Calculated properties

| compound | space group | system | measured | theory | remark | result |
|---|---|---|---|---|---|---|
| In2SbBi | I-42d | - | - | HSE | - | cell volume per atom 36.7 A^3/atom |
| TaSe₂ (tantalum diselenide) | R-3m, No. 166 | - | TaSe2 (P63/mmc): volume 21.58 Å³/atom (diffraction) | DFT-LDA | - | cell volume per atom 20.9 A^3/atom |
| CaCuF₆ | R-3, No. 148 | (0001) biaxial strain, ε = -1.6% | - | SevenNet-l3i5 (machine-learned potential) | - | lowest optical-branch frequency at the BZ center (negative for an imaginary mode) 101.5 1/cm |
| ordered Mg₀.₇₅Zn₀.₂₅O | Cmmm, No. 65 | (001) biaxial strain, ε = -2% | - | HSE | - | computed lowest direct bandgap 5.556 eV |
| AlLaPt | P4/nmm, No. 129 | - | - | GGA-PBEsol | - | electronic density of states near the Fermi level (within about 0.2 eV) 0.713 states/eV per atom; modulus of rigidity (Hill average) 15.12 GPa; VRH-averaged elastic modulus E 42.78 GPa; elastic constant C11 125.8 GPa; elastic constant C12 68.80 GPa; elastic constant C13 74.83 GPa |
| Cs₂PdH₆ | Fm-3m, No. 225 | - | - | MACE-MPA-0 (machine-learned potential) | - | bulk modulus B 21 GPa |
| YGa3Al2 | P-3m1 | - | - | GGA-PBEsol | - | heat of formation -0.36 eV/atom |
| CaMnSi₂O₆ | R-3, No. 148 | - | - | DD-RSH-CAM | - | computed band gap 5.95 eV |
| GaAlS₃ | Cc, No. 9 | - | - | r²SCAN | - | direction-averaged optical dielectric constant 4.947; zero-frequency electronic refractive index (directional average) 2.224 |
| RhCo₃Zn₄ | P4/mmm, No. 123 | - | - | HSE | doubtful: the cell isn't fully relaxed | elastic constant C44 63.13 GPa; largest local magnetic moment (spin contribution) 1.910 Bohr magnetons |
| MgCd₂S₂Te | P3m1, No. 156 | at p = 1.5 GPa | - | r²SCAN | - | cell volume per atom 26.9 A^3/atom |
| La₃Ga₂ | I4/mmm, No. 139 | - | - | GGA-PBEsol | without LO-TO splitting | highest-frequency Γ mode without LO–TO splitting 132 1/cm |